DFT results

Formula, Space group, Case, Theory, Atomic volume [Å³/atom], expt.
YIn4N5, "I4/m, tetragonal", -, PET-OMAD-S+D3(BJ) (machine-learned potential), 12.6, -
Ni8Ge3Si, P-6m2, -, DFT-PBEsol, 11.3, -
TiWN2, P-6m2, -, DFT-PBEsol, 9.7, -
ordered Sn0.125Si0.875, "P-43m, cubic", +1.5% strain applied along the [110] axis, DFT (LDA), 21.2, -
AlB3N4, Imm2, at 3 GPa, PET-OMAD-S+D3(BJ) (machine-learned potential), 8.9, -
marcasite-type NiSb2, -, (010)-plane biaxial strain: +1.6%, DFT-r2SCAN, 21.7, unstrained NiSb2 (Pnnm): volume 20.95 Å³/atom (diffraction)
SrHfRu2Ge2, "Pmn2_1, orthorhombic", +1% strain applied along the [010] axis, DFT-PBE, 19.6, -
ordered PtGe0.5Si0.5, "Pmc2_1, orthorhombic", -, DFT-PBEsol, 15.6, -
CuPt-ordered GaP0.5As0.5, -, (11-20)-plane biaxial strain: +0.75%, PET-OMat-S (machine-learned potential), 22.6, -
Zn3SeTe2, "Imm2, orthorhombic", -, DFT (LDA), 26.0, -
ZnN2O6, "Pa-3, cubic", (110)-plane biaxial strain: -4.5%, SevenNet-0 (machine-learned potential), 11.8, -
Ca2SnO4, "Pbam, orthorhombic", -1% strain applied along the [001] axis, PBE+D3, 13.3, unstrained Ca2SnO4 (Pbam): volume 13.02 Å³/atom (diffraction)
Zr3MoN4, "Cmmm, orthorhombic", +0.75% strain applied along the [010] axis, PET-OMAD-S (machine-learned potential), 11.3, -
TiN, -, -, rSCAN, 9.5, volume 9.49 Å³/atom (diffraction)
NbSnS3Se, "P3m1, trigonal", -, r2SCAN+rVV10, 21.7, -
Ni2PBr, P-4m2, -, DFT-PBE, 17.7, -
3C-SiC, "F-43m, cubic", (111)-plane biaxial strain: -2%, Tersoff (force field), 10.0, unstrained SiC (F-43m): volume 10.35 Å³/atom (diffraction)
FeNiB2, "I-4m2, tetragonal", -, DFT-PBEsol, 7.8, -
Fe3CoB4, Pm, +2% uniaxial strain along [001], PET-OMat-S (machine-learned potential), 8.0, -
Co2FeAl, "Fm-3m, cubic", +1.5% strain applied along the [001] axis, EAM (force field), 12.2, -
Ca2NH, "P-3m1, trigonal", -, PET-OMat-S+D3(BJ) (machine-learned potential), 15.7, "Ca2NH (Fd-3m): volume 16.28 Å³/atom (293 K, diffraction)"
Li7Cu2N3, "R-3m, rhombohedral", -, DFT-r2SCAN, 10.9, -
ordered Mg0.5Zn0.5O, "R-3m, rhombohedral", (0001)-plane biaxial strain: -1%, CHGNet 0.3.0 (machine-learned potential), 9.8, -
YGa2AlN4, "Pm, monoclinic", -, PET-OMAD-S (machine-learned potential), 12.6, -
HfWO4, "Pc, monoclinic", at p = 4 GPa, CHGNet 0.3.0 (machine-learned potential), 11.7, -
ordered ScGe0.5Sn0.5O3, "R3, rhombohedral", -, DFT-PBE, 12.8, -
MoReS4, "P-6m2, hexagonal", at p = 2 GPa, PBE+D3(BJ), 16.4, -
LaYSc2O6, "Cm, monoclinic", -, SevenNet-0 (machine-learned potential), 13.6, -
FePtPdNi, "R3m, rhombohedral", (10-10)-plane biaxial strain: -2%, EAM (force field), 12.8, -
t-PtBi2, -, (0001)-plane biaxial strain: -1.5%, DFT (LDA), 24.9, unstrained PtBi2 (Pa-3): volume 25.08 Å³/atom (diffraction)
Sn3Ge5, P3m1, +2.25% uniaxial strain along [11-20], DFT-PBEsol, 27.4, -
Cd3SSeTe, "Imm2, orthorhombic", (001)-plane biaxial strain: +1%, Stillinger-Weber (force field), 29.0, -